First-principles data

Compound, Symmetry, System, Method, Volume [Å³/atom], experiment
Sr2RuSnO6, "C2/m, monoclinic", uniaxially strained by -0.5% along [100], PBEsol, 12.7, -
CuSn, "P6/mmm, hexagonal", +1.2% (0001) biaxial strain, r2SCAN+rVV10, 19.0, unstrained CuSn (P63/mmc): volume = 19.33 Å³/atom (diffraction)
ordered RbO3I0.5Br0.5, "R3m, rhombohedral", -, PET-OMat-S+D3(BJ) (machine-learned potential), 18.6, -
Sb4S3Te3, C2/m, +2% biaxial strain in the (001) plane, r2SCAN+D4, 30.4, -
zinc-blende Si0.5Ge0.5, -, -, r2SCAN+rVV10, 21.3, -
ordered Sn0.5Ge0.5, "P6_3mc, hexagonal", -, PET-MAD-S 1.6 (machine-learned potential), 29.1, -
γ-InSe, "R3m, rhombohedral", -, r2SCAN+D3(BJ)-ATM, 29.8, -
2H delafossite CuGaO2, -, -0.5% (0001) biaxial strain, WC, 10.9, unstrained CuGaO2 (R-3m): volume = 11.32 Å³/atom (diffraction)